Computed values

Pd<sub>3</sub>Si<sub>0.75</sub>P<sub>0.25</sub> (space group Pnma), randomly mixed alloy / r²SCAN / volume: 14.6 Å³/atom
Al<sub>0.25</sub>Y<sub>0.75</sub>B<sub>2</sub> (space group P6/mmm), randomly mixed alloy / r²SCAN / volume: 11.6 Å³/atom
HfSe1.852O0.148 (space group P-3m1), random alloy / r²SCAN+rVV10 (remark: The cell didn't keep the structure that is given, since its atoms moved up to 0.9 Å from their sites, so its values are those of a distorted form) / volume: 24.8 Å³/atom
cubic SrTiO3 (space group Pm-3m) / r²SCAN / volume: 11.9 Å³/atom; vs measured: volume 11.85 Å³/atom (diffraction)
NbBSe (space group R-3m) / r²SCAN+rVV10 / volume: 15.1 Å³/atom
Cu<sub>2</sub>SiS<sub>3</sub> (space group Cmc2<sub>1</sub>) / r²SCAN / volume: 17.4 Å³/atom
Ta0.5Cr0.5 (space group Im-3m), random alloy / r²SCAN / volume: 15.5 Å³/atom
AlSbAs (10.9% As) (space group F-43m), randomly mixed alloy / r²SCAN+rVV10 / volume: 28.4 Å³/atom
Cd<sub>0.25</sub>Mg<sub>0.75</sub>GeAs<sub>2</sub> (space group I-42d), randomly mixed alloy / r²SCAN+rVV10 / volume: 24.5 Å³/atom
Ba<sub>0.238</sub>Pb<sub>0.762</sub>TiO<sub>3</sub> (space group P4mm), randomly mixed alloy / r²SCAN / volume: 13.1 Å³/atom
SnGe<sub>2</sub>As<sub>3</sub> (space group C2/m) / r²SCAN+rVV10 / volume: 25.1 Å³/atom
TiTaSe4 (space group P2/m) / r²SCAN+rVV10 / volume: 22.7 Å³/atom
HfZr2Se6 (space group P-31m) / r²SCAN+rVV10 / volume: 25.5 Å³/atom
CaCuP<sub>2</sub>O<sub>7</sub> (space group P2<sub>1</sub>/c) / r²SCAN / volume: 11.8 Å³/atom; vs measured: volume 11.77 Å³/atom (diffraction)
(Ti<sub>0.25</sub>Zr<sub>0.75</sub>)<sub>2</sub>InN (space group P6<sub>3</sub>/mmc), randomly mixed alloy / r²SCAN / volume: 16.7 Å³/atom
W3.75V1.25Si3 (space group I4/mcm), random alloy / r²SCAN / volume: 13.9 Å³/atom